Computed values

GGA-PBEsol predicts that Cd3MgO4 [Cmmm] (Cmmm ordering) has a V/N of 12 A^3/atom.
In the lab, CrB2 (P6/mmm) shows a volume of 7.82 Å³/atom (diffraction). SCAN predicts that AlB2-type CrB2 [P6/mmm] has a V/N of 8 A^3/atom.
r2SCAN-L predicts that AgLaMgSi2 [I-4m2] has a V/N of 20 A^3/atom.
MACE-MPA-0 (machine-learned potential) gives Ag3Cd2F7 [I4/mmm] (at 16 GPa) a V/N of 14 A^3/atom.
GGA-PBEsol gives SrCaIrAuIn4 [P1] (+2% biaxial strain in the (001) plane) a V/N of 24 A^3/atom.
rev-vdW-DF2 predicts that ZrHf3S2Se6 [P3m1] has a V/N of 24 A^3/atom.
GFN1-xTB (tight binding) gives Pd7Ge [Fm-3m] ((001) in-plane biaxial strain of +1.2%) a V/N of 15 A^3/atom.
MACE-MPA-0 (machine-learned potential) predicts that Pb4GeSi7 [P3m1] (remark: doubtful: it relaxed to a cell whose proportions differ from the given one's by over 8%) has a V/N of 27 A^3/atom.
r²SCAN gives PdPtLiZn [I4/mmm] a V/N of 13 A^3/atom.
mBEEF predicts that Al4LaY [F-43m] has a V/N of 21 A^3/atom.
HSE gives SrIn2SnO6 [R-3] (+1% biaxial strain in the (0001) plane) a V/N of 16 A^3/atom.
r²SCAN predicts that NiUC2 [P4/nmm] (remark: doubtful) has a V/N of 11 A^3/atom.